Simulation summary

tetragonal AgPt$_2$Zn (I$\bar{4}$m2, No. 119) by PBEsol -> ⟨ρλ⟩ (orientational average) 11.03 10⁻¹⁶ Ω m², resistivity–mean free path product in the basal plane 13.48 10⁻¹⁶ Ω m², c-axis resistivity scaling figure of merit (ρ$_{0λ}$) 8.089 10⁻¹⁶ Ω m², Voigt-Reuss-Hill Poisson ratio ν$_{VRH}$ 0.391, v$_L$ (polycrystal) 4.040 km/s, transverse elastic wave velocity in the polycrystal 1.707 km/s
tetragonal CuOScTe (P4/nmm, No. 129) by HSE06 -> volume per atom 16.9 A^3/atom
hexagonal AsLiSr (P6$_3$/mmc, No. 194) by PBEsol -> single-crystal elastic constant C13 22.89 GPa, single-crystal elastic constant C33 64.51 GPa, single-crystal elastic constant C44 37.27 GPa, Voigt-Reuss-Hill Poisson ratio ν$_{VRH}$ 0.173, v$_L$ (polycrystal) 4.716 km/s, transverse elastic wave velocity in the polycrystal 2.964 km/s
Mg2Si (Fm-3m), at 1.5 GPa by PBEsol (remark: without LO-TO splitting) -> maximum zone-center phonon frequency (no LO-TO splitting) 295 cm-1; vs measured: Mg2Si (Fm-3m) at ambient pressure: highest zone-centre phonon = 267 cm⁻¹ (at 300 K)
YAgTe2 (Pmm2) by MS0 -> formation enthalpy -0.90 eV atom⁻¹
cubic AlHgIrTi (F$\bar{4}$3m, No. 216) by PBEsol -> formation enthalpy -0.36 eV atom⁻¹
Sn5Se4Te (R-3m) by PBEsol (remark: without LO-TO splitting) -> maximum zone-center phonon frequency (no LO-TO splitting) 151 cm-1
monoclinic Cu$_2$Lu$_2$S$_3$Se$_3$Sr$_2$ (Cm, No. 8) by r²SCAN+SOC -> formation enthalpy -1.85 eV atom⁻¹
orthorhombic Ti$_3$Y (Cmcm, No. 63) by LDA -> density of states within about 0.2 eV of the Fermi energy 1.084 states/eV per atom
C40 CrSi$_2$ (P6$_2$22, No. 180), -3% biaxial strain in (0001), no Poisson relaxation by PET-MAD-S 1.6 (machine-learned potential) (remark: without LO-TO splitting) -> maximum zone-center phonon frequency (no LO-TO splitting) 508 cm-1; vs measured: CrSi2 (P6222): highest zone-centre phonon = 456 cm⁻¹ (the highest Raman-active mode, at 295 K, by Raman spectroscopy, on a single crystal)
monoclinic Cl$_2$La$_2$OS$_3$Sr$_2$ (Pm, No. 6) by r2SCAN -> elastic Debye temperature θ$_D$ 147.7 K
NbWMo2Se8 (Pmm2) by r²SCAN+D3(BJ) -> softest optical mode frequency at q = 0 (negative if unstable) 24.34 cm-1